formula, space group, system, expt., method, remark, result
tetragonal barium titanate, P4mm, +0.5% [001] uniaxial strain, -, DFT (PBEsol), -, "energy relative to the unstrained cell 0.046 meV/atom; uniaxial stress, positive in tension 0.457 GPa"
Mo2Ni, Fm-3m, at 3 GPa, -, PET-OMat-S (machine-learned potential), -, volume 15.6 Å³/atom
CuBi2TiO6, P4mm, -, -, PBE+D3(BJ), -, density 7.831 g/cm³; mean distance to the nearest neighbour 1.985 Å; lattice constant a 5.301 Å; lattice constant c 4.719 Å; mean distance from the Cu site to its 5 nearest neighbours 2.019 Å
Mg3Sc, Pm-3m, -, -, r²SCAN+rVV10, -, calculated band gap 0.00 eV
delta-GaSe, P63mc, "+1% uniaxial strain along [11-20], other dimensions held", "GaSe (P63mc): band gap = 3.5 eV (film, 1 layer, 77 K, scanning tunnelling spectroscopy)", HSE06@PBE, -, calculated smallest direct gap 1.579 eV
CsLiMoS4, F-43m, -, -, DFT (PBE), -, hole mass (harmonic mean over directions) 1.263 m_e
TaCu, R-3m, -, -, DFT (PBEsol), -, density of states within about 0.2 eV of the Fermi level 0.757 states/eV per atom; mean Fermi velocity 5.225 10⁵ m/s
AlB2N3, Cm, -, -, PET-OMat-S (machine-learned potential), doubtful: it includes the strain energy of another functional's geometry, formation energy -0.91 eV/atom
C11b tungsten disilicide, -, "-1.5% equibiaxial strain in (100), other strain components zero", -, DFT (PBEsol), -, "density of states within about 0.2 eV of the Fermi level 0.081 states/eV per atom; energy relative to the unstrained cell 12.22 meV/atom; mean in-plane stress, positive in tension -9.759 GPa"
Ta2O5, Cmmm, -, "Ta2O5 (Amm2): band gap = 4.0 eV (powder, diffuse reflectance)", DFT (PBE), -, calculated smallest direct gap 2.781 eV
CdTe, I4/mmm, -, -, DFT (PBE), -, energy relative to the rocksalt structure 1.48 meV/atom
HfSSe, P3m1, +3.6% [11-20]/[1-100] shear strain, -, PBE+D3(BJ), -, mean distance to the nearest neighbour 2.585 Å; shortest distance from Hf to its first shell of neighbours 2.529 Å; longest distance from Hf to its first shell of neighbours 2.691 Å